1. YSc2Al2N5 (space group R3m), -1% biaxial strain in the (0001) plane: PBEsol unit-cell edge length a 3.083 angstrom, c-axis length 38.20 angstrom, mass density 4.798 g/cc, nearest-neighbor distance averaged over all atoms 2.166 angstrom, minimum first-shell distance around Sc 2.205 angstrom, maximum first-shell Sc–neighbour separation r_max 2.212 angstrom
2. MnFePtPd (space group Pmmm), on the lattice of MnFePtNi: WC DOS near EF (about ±0.2 eV) 1.141 states/eV per atom, spin polarisation of the electronic states near the Fermi level -12.66 %, highest spin magnetic moment among all atomic sites 3.159 Bohr magnetons
3. B2PN (space group P-4m2): PBE volume per atom 8.8 Å³ per atom
4. RbAgIn2Br8 (space group P-1): HSE06@PBE theoretical band gap 1.96 eV
5. KScHf2O6 (space group Amm2): MACE-MPA-0 (machine-learned potential) Hill shear modulus 64.10 GPa, Young's modulus E in the Hill approximation 165.7 GPa, Hill-averaged Poisson ratio 0.293, vL (polycrystal) 5.873 km/s, vt (polycrystal) 3.180 km/s, ΘD (elastic) 437.7 K
6. FeAgGe4 (space group I4/mcm): PBE E_f 0.08 eV/atom
7. full-Heusler ZrCo2Sn: MACE-MPA-0 (machine-learned potential) Hill shear modulus 63.12 GPa, Young's modulus E in the Hill approximation 166.6 GPa, single-crystal elastic constant C11 199.8 GPa, single-crystal elastic constant C12 131.0 GPa, single-crystal elastic constant C44 94.69 GPa, Hill-averaged Poisson ratio 0.320
8. In3PSb2 (space group I4/mmm), at 1 GPa: r2SCAN ΔV/V0 -1.636 %
9. NaBiF4 (space group R-3m): GW (G0W0 from PBE) theoretical band gap 7.14 eV
10. MgZn2O3 (space group Cmc21): PBE0@PBE theoretical Eg^dir 4.036 eV [expt.: MgZn2O3 (alloy, P63mc): band gap = 3.99 eV (film, optical transmission)]
11. TiNbO4 (space group Pmn21): PBE volume per atom 11.4 Å³ per atom
12. TiWCo6 (space group P-6m2): PET-OMat-S (machine-learned potential) E_f -0.19 eV/atom
13. AlV3O6 (space group R3), +1.2% uniaxial strain along [0001]: PBE DOS near EF (about ±0.2 eV) 0.678 states/eV per atom, spin polarisation of the electronic states near the Fermi level 99.71 %, highest spin magnetic moment among all atomic sites 1.867 Bohr magnetons, strain energy per atom 0.900 meV/atom, stress along the uniaxial loading direction (positive for tension) 2.737 GPa
14. ordered Na0.4Li0.6F (space group I4/mmm), +3% biaxial strain in the (001) plane, other dimensions held: PBEsol nearest-neighbor distance averaged over all atoms 1.998 angstrom, minimum first-shell distance around Na 2.214 angstrom, maximum first-shell Na–neighbour separation r_max 2.409 angstrom
15. PdAgSn8 (space group C222): MACE-MPA-0 (machine-learned potential) volume per atom 25.5 Å³ per atom
16. ordered Mg0.5Zn0.5SiO3 (space group R3), +1% biaxial strain in the (10-10) plane: MACE-MPA-0 (machine-learned potential) strain energy per atom 1.891 meV/atom, avg. in-plane stress (+ = tension) 3.230 GPa
17. Rb4CdAsP (space group R3m), on the lattice of K4CdAsP: r2SCAN lowest Γ-point phonon frequency excluding acoustic modes (imaginary reported as negative) 33.49 cm-1
18. GaSb (space group I-4m2), at 0.5 GPa: r2SCAN volume per atom 23.2 Å³ per atom
19. ordered AlP0.25As0.75 (space group R3m): PBEsol directional harmonic mean hole mass ⟨1/mh*⟩⁻¹ 0.264 m0
20. HfNbTi2Si4 (space group Pmmm), at 6 GPa: r2SCAN volume per atom 14.9 Å³ per atom
21. TiMoN2 (space group P-3m1), on the lattice of ZrMoN2: r2SCAN+rVV10 average Fermi velocity 3.275 10⁵ m/s
22. Co2ZrO4 (space group P41): PBE+U unit-cell edge length a 6.221 angstrom, c-axis length 8.719 angstrom
23. ordered W0.5Mo0.5Se1.5Te0.5 (space group P3m1), -2.25% uniaxial strain along [11-20], other dimensions held: GLLB-SC (remark: doubtful) directional harmonic mean hole mass ⟨1/mh*⟩⁻¹ 1.362 m0
24. Gd2RuNi2B6 (space group Cmmm): PBE+U unit-cell edge length a 8.055 angstrom, lattice constant b 8.645 angstrom, c-axis length 3.515 angstrom